SnBaRb2Te4 in P21/c by r2SCANh → formation energy per atom -1.21 eV atom⁻¹
Tl2BaO in P4/nmm by DFT (r2SCAN) → formation energy per atom -1.34 eV atom⁻¹
Mn3CrDy3CaB16 in Pm by DFT (r2SCAN) → formation energy per atom -0.62 eV atom⁻¹
NbTiScB6 in P-6m2 by DFT (r2SCAN) → formation energy per atom -0.99 eV atom⁻¹
SnGeSeS in Pmc21 by r2SCAN+rVV10 → formation energy per atom -0.35 eV atom⁻¹
LiNbO2 (lithium niobite) in P63/mmc by DFT (r2SCAN) → formation energy per atom -2.62 eV atom⁻¹
Al6Ni5O14 in Pmma by DFT (r2SCAN) → formation energy per atom -2.44 eV atom⁻¹
W4P3Te2 in R3m by r2SCAN+D4 → formation energy per atom -0.28 eV atom⁻¹
KLi7O8 in P-3m1 by DFT (r2SCAN) → formation energy per atom -1.46 eV atom⁻¹
RbAl3GeSb2 in C2/c by hybrid DFT (HSE06) → formation energy per atom -0.19 eV atom⁻¹
Re3CoOs in P21/m by r2SCANh → formation energy per atom 0.02 eV atom⁻¹
Li2TiO3 (lithium metatitanate) in Fddd by r2SCAN+U → formation energy per atom -2.88 eV atom⁻¹; vs expt.: Li2TiO3 (C2/c): formation enthalpy -1671 kJ/mol (298.15 K, National Bureau of Standards selected value)
LiCa2SbO in P4/mmm by r2SCAN+rVV10 → formation energy per atom -1.93 eV atom⁻¹
CaGe2As2 in R-3m by r2SCAN+rVV10 → formation energy per atom -0.49 eV atom⁻¹
SnTiF6 in P1 by DFT (r2SCAN) → formation energy per atom -3.20 eV atom⁻¹
Ga2Al5P5S3 in Cmc21 by r2SCANh → formation energy per atom -0.84 eV atom⁻¹
Cu6Cd3Sb4Se12 in R3 by DFT (r2SCAN) → formation energy per atom -0.35 eV atom⁻¹
NbTaZr2Ac2O12 in P2 by PBE0 → formation energy per atom -3.39 eV atom⁻¹
Al5S8H in P1 by DFT (r2SCAN) → formation energy per atom -1.09 eV atom⁻¹
Fe2MgAs2 in P42/nmc by DFT (r2SCAN) → formation energy per atom -0.23 eV atom⁻¹
WIn6O12 in R-3 by DFT (r2SCAN) → formation energy per atom -1.94 eV atom⁻¹
OsRuRe2 in P-6m2 by DFT (r2SCAN) → formation energy per atom -0.08 eV atom⁻¹
MoVCaSrO6 in Pc by DFT (r2SCAN) → formation energy per atom -2.84 eV atom⁻¹
Rh3Y4 in R-3m by DFT-PBEsol → formation energy per atom -0.72 eV atom⁻¹
ReVS4 in Pbcm by r2SCAN+rVV10 → formation energy per atom -0.92 eV atom⁻¹
NbTi3C2N2 in R-3m by DFT (r2SCAN) → formation energy per atom -1.39 eV atom⁻¹
Bi4S5 in I4/m by r2SCAN+rVV10 → formation energy per atom -0.26 eV atom⁻¹
WVO4 in P2/c by r2SCANh → formation energy per atom -2.47 eV atom⁻¹
TaSm6O12 in R-3 by DFT (r2SCAN) → formation energy per atom -3.57 eV atom⁻¹
VMnTb2O8 in I-4m2 by r2SCAN+rVV10 → formation energy per atom -3.03 eV atom⁻¹
CsScSe2O6 in Pnma by r2SCAN+rVV10 → formation energy per atom -1.94 eV atom⁻¹
MgTi2O4 in R3m by DFT (r2SCAN) → formation energy per atom -3.10 eV atom⁻¹